DFT results

compound; symmetry; case; experiment; method; remark; result
zinc-blende CdS; F-43m; -; "CdS (hexagonal, P63mc): Poisson's ratio 0.38 (polycrystal, 293 K); CdS (hexagonal, point group 6mm, P63mc): transverse speed of sound 1800 m/s (single crystal, shear mode); CdS (wurtzite, P63mc): longitudinal speed of sound 4.24 km/s, Debye temperature 215 K (calorimetric, low-temperature limit)"; PET-OMat-S (machine-learned potential); -; "C44 26.76 GPa; Poisson's ratio from the Hill-averaged bulk and shear moduli 0.345; polycrystalline longitudinal sound velocity 4.128 km/s; polycrystalline shear wave velocity 2.007 km/s; θD^el 226.2 K"
rhombohedral Sn₇S₂Se₂Te₃; R-3m, rhombohedral; -; -; MACE-MPA-0 (machine-learned potential); -; "C44 32.77 GPa; Poisson's ratio from the Hill-averaged bulk and shear moduli 0.303; polycrystalline longitudinal sound velocity 3.480 km/s; polycrystalline shear wave velocity 1.850 km/s; θD^el 200.4 K"
tetragonal FeCoAl₂; P4/mmm, tetragonal; -; -; EAM (force field); -; "C44 69.88 GPa; Poisson's ratio from the Hill-averaged bulk and shear moduli 0.354; polycrystalline longitudinal sound velocity 5.667 km/s; polycrystalline shear wave velocity 2.696 km/s; θD^el 382.3 K"
tetragonal TaW₄Mo₄; I4/mmm, tetragonal; -; -; EAM (force field); -; "C44 127.3 GPa; Poisson's ratio from the Hill-averaged bulk and shear moduli 0.298; polycrystalline longitudinal sound velocity 5.445 km/s; polycrystalline shear wave velocity 2.921 km/s; θD^el 385.2 K"
rhombohedral ordered Cd₀.₆Hg₀.₄S₀.₂Te₀.₈; R3m, rhombohedral; -; -; PET-OMat-S (machine-learned potential); -; "C44 12.24 GPa; Poisson's ratio from the Hill-averaged bulk and shear moduli 0.330; polycrystalline longitudinal sound velocity 2.976 km/s; polycrystalline shear wave velocity 1.498 km/s; θD^el 153.7 K"
GaAl3P3As; R3m; on the lattice of GaAl3P3Sb; -; GFN1-xTB (tight binding); -; "C44 27.70 GPa; Poisson's ratio from the Hill-averaged bulk and shear moduli 0.263; polycrystalline longitudinal sound velocity 5.781 km/s; polycrystalline shear wave velocity 3.280 km/s; θD^el 384.7 K"
CdZrN2; P3m1; on the lattice of ZnZrN2; -; HSE06; -; C44 -61.79 GPa
Ir3Au2; R-3m; -; -; PET-OMat-S (machine-learned potential); -; "C44 57.46 GPa; Poisson's ratio from the Hill-averaged bulk and shear moduli 0.353; polycrystalline longitudinal sound velocity 4.026 km/s; polycrystalline shear wave velocity 1.919 km/s; θD^el 256.2 K"
CaPt2ZnSn; P4/nmm; -; -; PET-OMat-S (machine-learned potential); -; "C44 26.22 GPa; Poisson's ratio from the Hill-averaged bulk and shear moduli 0.410; polycrystalline longitudinal sound velocity 3.361 km/s; polycrystalline shear wave velocity 1.315 km/s; θD^el 161.5 K"
face-centered cubic palladium; -; -; C44 71.7 GPa (fcc, 298 K), Poisson's ratio 0.39 (296 K, annealed), longitudinal speed of sound 4540 m/s (fcc, 293 K), transverse speed of sound 1900 m/s (fcc), Debye temperature 274 K (compiled low-temperature limit); GGA-PBEsol; -; "C44 76.99 GPa; Poisson's ratio from the Hill-averaged bulk and shear moduli 0.381; polycrystalline longitudinal sound velocity 4.762 km/s; polycrystalline shear wave velocity 2.085 km/s; θD^el 287.2 K"
Cu3PSe4; I-42m; -; -; PET-OMAD-S (machine-learned potential); -; "C44 38.93 GPa; Poisson's ratio from the Hill-averaged bulk and shear moduli 0.335; polycrystalline longitudinal sound velocity 4.450 km/s; polycrystalline shear wave velocity 2.218 km/s; θD^el 273.1 K"
rhombohedral Hg₆S₅Te; R3, rhombohedral; -; -; PET-OMat-S (machine-learned potential); -; "C44 12.08 GPa; Poisson's ratio from the Hill-averaged bulk and shear moduli 0.361; polycrystalline longitudinal sound velocity 2.940 km/s; polycrystalline shear wave velocity 1.371 km/s; θD^el 150.4 K"
wurtzite silicon carbide; -; -; "SiC (3C, F-43m): Debye temperature 1200 K (300 K); SiC (phase not stated): Knoop hardness 2400 kgf/mm², longitudinal speed of sound 11.99 km/s (ceramic, armour-grade tile, density 3.152 g/cm3, ultrasonic), transverse speed of sound 7600 m/s (ceramic, 1.8% porosity); SiC (α, P63mc): Poisson's ratio 0.19 (ceramic)"; GFN1-xTB (tight binding); -; "C44 107.4 GPa; Poisson's ratio from the Hill-averaged bulk and shear moduli 0.231; Vickers hardness HV from an empirical formula 20.07 GPa; polycrystalline longitudinal sound velocity 11.37 km/s; polycrystalline shear wave velocity 6.721 km/s; θD^el 987.4 K"
tetragonal Fe₂CuAlC; P4/mmm, tetragonal; -; -; r²SCAN; doubtful; "C44 64.66 GPa; orbital magnetic moment of the most magnetic element 0.036 Bohr magnetons; Poisson's ratio from the Hill-averaged bulk and shear moduli 0.304; polycrystalline longitudinal sound velocity 6.681 km/s; polycrystalline shear wave velocity 3.545 km/s; θD^el 528.1 K"
tetragonal ordered TiNi₂In₀.₅Ga₀.₅; P4/mmm, tetragonal; -; -; PET-OMat-S (machine-learned potential); -; "C44 46.55 GPa; Poisson's ratio from the Hill-averaged bulk and shear moduli 0.379; polycrystalline longitudinal sound velocity 5.012 km/s; polycrystalline shear wave velocity 2.216 km/s; θD^el 310.9 K"
rhombohedral ZnGa₂SnO₆; R3, rhombohedral; -; -; MACE-MPA-0 (machine-learned potential); -; "C44 53.04 GPa; Poisson's ratio from the Hill-averaged bulk and shear moduli 0.331; polycrystalline longitudinal sound velocity 6.384 km/s; polycrystalline shear wave velocity 3.207 km/s; θD^el 483.2 K"
tetragonal ordered SnS₀.₂₅Se₀.₅Te₀.₂₅; P4/mmm, tetragonal; fixed Pb₄SSe₂Te cell; -; SG4; -; "C44 1.45 GPa; Poisson's ratio from the Hill-averaged bulk and shear moduli 0.344"
tetragonal Ti₂MoPt; P4/mmm, tetragonal; -; -; EAM (force field); -; "C44 91.39 GPa; Poisson's ratio from the Hill-averaged bulk and shear moduli 0.346; polycrystalline longitudinal sound velocity 5.063 km/s; polycrystalline shear wave velocity 2.459 km/s; θD^el 323.6 K"
Mn2Hf2CSi2; I4/mmm; -; -; HSE06; doubtful; "C44 61.60 GPa; Poisson's ratio from the Hill-averaged bulk and shear moduli 0.189; polycrystalline longitudinal sound velocity 5.295 km/s; polycrystalline shear wave velocity 3.280 km/s; θD^el 434.7 K"
HgBe4Se2Te3; R3m; -; -; MACE-MPA-0+D3(BJ) (machine-learned potential); -; "C44 16.88 GPa; Poisson's ratio from the Hill-averaged bulk and shear moduli 0.343; polycrystalline longitudinal sound velocity 3.920 km/s; polycrystalline shear wave velocity 1.918 km/s; θD^el 229.7 K"
hexagonal CoNi₃Si₂; P-6m2, hexagonal; -; -; PET-OMat-S (machine-learned potential); -; "C44 43.11 GPa; Poisson's ratio from the Hill-averaged bulk and shear moduli 0.385; polycrystalline longitudinal sound velocity 6.132 km/s; polycrystalline shear wave velocity 2.648 km/s; θD^el 402.0 K"
tetragonal Ag₂TlO₄; I4₁/a, tetragonal; -; -; MACE-MPA-0 (machine-learned potential); -; "C44 27.32 GPa; Poisson's ratio from the Hill-averaged bulk and shear moduli 0.360; polycrystalline longitudinal sound velocity 3.978 km/s; polycrystalline shear wave velocity 1.859 km/s; θD^el 262.6 K"
Ba2AgLiTe2F2; P-4m2; -; -; SevenNet-l3i5 (machine-learned potential); -; "C44 18.46 GPa; Poisson's ratio from the Hill-averaged bulk and shear moduli 0.313; polycrystalline longitudinal sound velocity 3.309 km/s; polycrystalline shear wave velocity 1.728 km/s; θD^el 195.2 K"
TaSi6C3Ge4; R3m; -; -; PET-MAD-S 1.6 (machine-learned potential); -; "C44 48.95 GPa; Poisson's ratio from the Hill-averaged bulk and shear moduli 0.288; polycrystalline longitudinal sound velocity 6.259 km/s; polycrystalline shear wave velocity 3.417 km/s; θD^el 444.9 K"
rhombohedral SrLu₂HfO₆; R-3, rhombohedral; -; -; MACE-MPA-0+D3(BJ) (machine-learned potential); -; "C44 53.78 GPa; Poisson's ratio from the Hill-averaged bulk and shear moduli 0.282; polycrystalline longitudinal sound velocity 5.159 km/s; polycrystalline shear wave velocity 2.842 km/s; θD^el 383.8 K"
rhombohedral ordered Mg₀.₄Hg₀.₂Zn₀.₄Se; R3m, rhombohedral; -; -; SevenNet-l3i5 (machine-learned potential); -; "C44 15.05 GPa; Poisson's ratio from the Hill-averaged bulk and shear moduli 0.334; polycrystalline longitudinal sound velocity 3.791 km/s; polycrystalline shear wave velocity 1.892 km/s; θD^el 212.2 K"
InGaAlP3; P3m1; -; -; GFN1-xTB (tight binding); -; "C44 28.67 GPa; Poisson's ratio from the Hill-averaged bulk and shear moduli 0.301; Vickers hardness HV from an empirical formula 4.946 GPa; polycrystalline longitudinal sound velocity 5.614 km/s; polycrystalline shear wave velocity 2.997 km/s; θD^el 349.9 K"
tetragonal NdSBr; P4/nmm, tetragonal; -; -; GGA-PBEsol; -; "C44 23.74 GPa; maximum site-projected spin moment 2.934 Bohr magnetons; Poisson's ratio from the Hill-averaged bulk and shear moduli 0.305; polycrystalline longitudinal sound velocity 4.090 km/s; polycrystalline shear wave velocity 2.164 km/s; θD^el 251.0 K"
tetragonal CaCdO₂; P4/mmm, tetragonal; -; -; MACE-MPA-0 (machine-learned potential); -; "C44 54.14 GPa; Poisson's ratio from the Hill-averaged bulk and shear moduli 0.273; polycrystalline longitudinal sound velocity 5.689 km/s; polycrystalline shear wave velocity 3.181 km/s; θD^el 439.4 K"
Rb3MnCl5; I4/mcm; -; -; HSE06; -; "C44 9.37 GPa; maximum site-projected spin moment 4.462 Bohr magnetons; Poisson's ratio from the Hill-averaged bulk and shear moduli 0.267; polycrystalline longitudinal sound velocity 2.793 km/s; polycrystalline shear wave velocity 1.576 km/s; θD^el 163.4 K"
rhombohedral SbGaF₆; R-3, rhombohedral; -; -; GGA-PBEsol; -; "C44 36.41 GPa; Poisson's ratio from the Hill-averaged bulk and shear moduli 0.052; polycrystalline longitudinal sound velocity 3.167 km/s; polycrystalline shear wave velocity 2.177 km/s; θD^el 288.3 K"
tetragonal Na₂Zn₇Al; P-4m2, tetragonal; -; -; SevenNet-0 (machine-learned potential); -; "C44 18.15 GPa; Poisson's ratio from the Hill-averaged bulk and shear moduli 0.418"